{"compound": "ordered In0.2Al0.8N", "space_group": "R-3m", "method": "PBEsol", "elastic constant C33 [GPa]": 585.4, "elastic constant C44 [GPa]": 157.4, "Poisson's ratio (Hill average)": 0.204, "longitudinal speed of sound in a polycrystal [km/s]": 9.489, "transverse speed of sound in a polycrystal [km/s]": 5.785, "elastic Debye temperature [K]": 910.2}
{"compound": "YIn3N4", "space_group": "Cmmm", "system": "-0.75% biaxial strain in the (100) plane", "method": "PBE", "lattice constant a [Å]": 6.740, "lattice constant b [Å]": 9.390, "lattice constant c [Å]": 3.376, "density [g/cm³]": 7.609, "mean distance to the nearest neighbour [Å]": 2.335, "shortest distance from N to its first shell of neighbours [Å]": 2.299}
{"compound": "Al2BN3", "system": "isolated sheet, +1% biaxial strain in its plane", "method": "PBE+D3", "lowest optical phonon at the zone centre (negative if imaginary) [cm⁻¹]": 208.1}
{"compound": "Ba2CdHgTe4", "space_group": "Pmn21", "method": "PBEsol", "mean electron mass [electron masses]": 0.18}
{"compound": "15R-SiC", "space_group": "R3m", "measured": "formation enthalpy -65.6 kJ/mol (15R, 298 K)", "method": "PBEsol", "energy of formation [eV per atom]": -0.27}
{"compound": "ordered Hf0.5Zr1.5NbN3", "space_group": "P3m1", "method": "PBEsol", "lattice constant a [Å]": 3.179, "lattice constant c [Å]": 15.47, "density [g/cm³]": 8.855, "mean distance to the nearest neighbour [Å]": 2.233, "shortest distance from Hf to its first shell of neighbours [Å]": 2.231, "longest distance from Hf to its first shell of neighbours [Å]": 2.232}
{"compound": "NiSi", "space_group": "P63/mmc", "system": "started as NiAs type", "measured": "NiSi (Pnma): band gap 0 eV (a metal, no gap)", "method": "BLYP", "calculated band gap [eV]": 0.00}
{"compound": "molybdenum monocarbide (MoC)", "space_group": "P3m1", "method": "LDA", "volume [Å³ per atom]": 11.4}
{"compound": "PtPd3Ni2Si3", "space_group": "Amm2", "system": "-1% uniaxial strain along [001]", "method": "PBEsol", "density of states within about 0.2 eV of the Fermi level [states/eV per atom]": 0.216, "energy relative to the unstrained cell [meV/atom]": 0.738, "uniaxial stress, positive in tension [GPa]": -1.585}
{"compound": "ZrRuPBr", "space_group": "Pmm2", "method": "PBE", "mean Fermi velocity [10⁵ m/s]": 4.806}
{"compound": "YIn4N5", "space_group": "I4/m", "system": "-0.75% biaxial strain in the (001) plane", "method": "r2SCAN", "mean electron mass [electron masses]": 0.13}
{"compound": "In2AuGaP4", "space_group": "Pmm2", "system": "-2.4% biaxial strain in the (100) plane", "method": "PBEsol", "volume [Å³ per atom]": 22.2}
{"compound": "Cu6PtGa", "space_group": "P4/mmm", "method": "PBE", "energy of formation [eV per atom]": -0.11}
{"compound": "trigonal elemental selenium", "space_group": "P3221", "system": "-3.6% biaxial strain in the (0001) plane, other dimensions held", "method": "PBE+D3(BJ)", "mean distance to the nearest neighbour [Å]": 2.458, "shortest distance from Se to its first shell of neighbours [Å]": 2.458, "longest distance from Se to its first shell of neighbours [Å]": 2.458}
{"compound": "RhCo2Ni", "space_group": "Pmm2", "system": "+2.4% uniaxial strain along [010]", "method": "PBE", "density of states within about 0.2 eV of the Fermi level [states/eV per atom]": 1.054, "spin polarisation near the Fermi level [%]": -46.39, "largest spin moment on one atom [μB]": 1.860, "energy relative to the unstrained cell [meV/atom]": 6.332, "uniaxial stress, positive in tension [GPa]": 7.253}
{"compound": "YScIn2N4", "space_group": "Cm", "method": "PET-MAD-S 1.6 (machine-learned potential)", "volume [Å³ per atom]": 12.8}